How well do first-principles methods describe NdCoB5O10 (P21/c)?

Volume. Calculations give 9.2 Å³/atom with r2SCAN+U. Measurements give 9.17 Å³/atom (diffraction).